Computed values

According to hybrid DFT (HSE06), CIPS (CuInP2S6) has a calculated min. direct gap of 2.70 eV and a calculated electronic band gap Eg with SOC included of 2.68 eV.
At the hybrid DFT (HSE06) level, HgIBr (Cmc21) shows a calculated min. direct gap of 2.98 eV and a calculated electronic band gap Eg with SOC included of 2.70 eV. In experiments on HgIBr (alloy, Cmc21), the band gap is 2.7 eV (approximate absorption edge from UV-vis diffuse reflectance).
According to hybrid DFT (HSE06), Ga2V3O8 (Cmce) has a calculated min. direct gap of 1.05 eV.
At the hybrid DFT (HSE06) level, Ca12PdV7O32 (P1) shows a calculated min. direct gap of 1.81 eV.
At the hybrid DFT (HSE06) level, Ag3AsSe3 (R3c) shows a calculated min. direct gap of 1.79 eV.
According to r2SCAN+rVV10, Cd5Te4Se (I-4) has a calculated min. direct gap of 1.11 eV. In the lab, Cd5Te4Se (alloy, F-43m) shows a band gap of 1.43 eV (photoluminescence).
According to hybrid DFT (HSE06), MgV3O6 (C2/m) has a calculated min. direct gap of 1.75 eV.
At the hybrid DFT (HSE06) level, tetragonal DyNbO4 (remark: 4f levels left out) shows a calculated min. direct gap of 5.62 eV and a calculated electronic band gap Eg with SOC included of 5.45 eV. Experiment gives DyNbO4 (monoclinic fergusonite, C2/c) a band gap of 4.9 eV (powder, 300 K, diffuse reflectance) and a band gap of 4.93 eV (powder, UV-vis diffuse reflectance).
According to hybrid DFT (HSE06), Ba9Ge4O (I4/m) has a calculated min. direct gap of 0.54 eV.
According to hybrid DFT (HSE06), zinc blende CdS has a calculated min. direct gap of 2.11 eV. In experiments on it, the band gap is 2.53 eV (zincblende, 300 K, direct).
According to hybrid DFT (HSE06), Sr3MgTa2O9 (P-3m1) has a calculated min. direct gap of 5.12 eV.
According to HSE06+D3, GeAsSe (Pnna) has a calculated min. direct gap of 2.06 eV, a calculated electronic band gap Eg with SOC included of 1.95 eV, a crystallographic density Dx of 5.22 g/cc and an energy relative to competing phases of -6 meV atom⁻¹. When it is measured, the density is 5.03 g/cm³ (X-ray density, X-ray diffraction).
According to hybrid DFT (HSE06), SrO3 (Aea2) has a calculated min. direct gap of 4.48 eV.
According to r2SCAN+rVV10, RbBaPO4 (Pnma) has a calculated min. direct gap of 6.03 eV.
At the hybrid DFT (HSE06) level, Na4WO5 (P-1) shows a calculated min. direct gap of 5.06 eV.
According to hybrid DFT (HSE06), AgZnInTe3 (Cm) has a calculated min. direct gap of 1.02 eV and a calculated electronic band gap Eg with SOC included of 0.86 eV.
At the DFT (r2SCAN) level, Rb2PtAs2 (Cmcm) shows a calculated min. direct gap of 0.73 eV.
At the hybrid DFT (HSE06) level, Sr2ZnSi2O7 (P-421m) shows a calculated min. direct gap of 6.28 eV.
According to hybrid DFT (HSE06), ordered MgTe0.25Se0.75 (P-43m) has a calculated min. direct gap of 3.02 eV, a calculated electronic band gap Eg with SOC included of 2.82 eV, a crystallographic density Dx of 3.41 g/cc and an energy relative to competing phases of 21 meV atom⁻¹.
At the hybrid DFT (HSE06) level, WSeS (P-3m1) shows a calculated min. direct gap of 2.10 eV. Measurements on WSeS (alloy, P63/mmc) find an optical gap of 1.77 eV (1 layer, micro-photoluminescence peak).
According to hybrid DFT (HSE06), Mn3FeS6 (P1) has a calculated min. direct gap of 0.75 eV.
At the hybrid DFT (HSE06) level, Na6Si2Se7 (C2/c) shows a calculated min. direct gap of 3.31 eV and a calculated electronic band gap Eg with SOC included of 3.25 eV.
According to hybrid DFT (HSE06), Ba3ZnO4 (R-3c) has a calculated min. direct gap of 3.49 eV, a calculated electronic band gap Eg with SOC included of 3.45 eV, a crystallographic density Dx of 6.04 g/cc and an energy relative to competing phases of 34 meV atom⁻¹.
According to hybrid DFT (HSE06), BaSiN2 (Cmce) has a calculated min. direct gap of 4.28 eV and a calculated electronic band gap Eg with SOC included of 4.12 eV. Experiment gives BaSiN2 (Cmce) an optical gap of 4.1 eV (roughly, at an unstated temperature) and a band gap of 4.1 eV (powder, diffuse reflectance).